{"formula": "TlPbClI2", "sg": "#123", "xc": "RPBE", "cell volume per atom [A^3/atom]": 48.7}
{"formula": "kyanite (Al2SiO5)", "observed": "volume 9.17 Å³/atom (298 K, diffraction)", "xc": "rigid-ion Morse (force field)", "cell volume per atom [A^3/atom]": 9.1}
{"formula": "Zn2PbSn", "sg": "#6", "case": "(001)-plane biaxial strain: -2%", "xc": "MACE-MPA-0 (machine-learned potential)", "remark": "doubtful", "cell volume per atom [A^3/atom]": 22.7}
{"formula": "In3Ag5O4", "sg": "#12", "case": "P = 3 GPa", "xc": "DFT (LDA)", "cell volume per atom [A^3/atom]": 17.2}
{"formula": "ordered ZnS0.875Se0.125", "sg": "#156", "xc": "PET-OMAD-S (machine-learned potential)", "cell volume per atom [A^3/atom]": 19.6}
{"formula": "ordered InSb0.25As0.75", "sg": "#215", "xc": "DFT (PBE)", "cell volume per atom [A^3/atom]": 31.6}
{"formula": "TiNbV2N4", "sg": "#156", "case": "(0001)-plane biaxial strain: -1.5%", "xc": "DFT (PBE)", "cell volume per atom [A^3/atom]": 10.9}
{"formula": "Ag6InBi", "sg": "#25", "xc": "DFT (PBE)", "cell volume per atom [A^3/atom]": 20.0}
{"formula": "magnesite (MgCO3)", "sg": "R-3c", "observed": "volume 9.29 Å³/atom (diffraction)", "xc": "vdW-DF-cx+U", "cell volume per atom [A^3/atom]": 9.3}
{"formula": "Co2Si-type Ni2Ge", "case": "(100)-plane biaxial strain: -1%", "xc": "PET-MAD-S 1.6 (machine-learned potential)", "cell volume per atom [A^3/atom]": 11.5}
{"formula": "Ni3Au3Sn2", "sg": "Pm", "case": "+1% biaxial strain in the (001) plane", "xc": "DFT (PBE)", "cell volume per atom [A^3/atom]": 16.6}
{"formula": "monoclinic BaBiO3", "sg": "#12", "observed": "volume 16.42 Å³/atom (diffraction)", "xc": "DFT (r2SCAN)", "cell volume per atom [A^3/atom]": 16.6}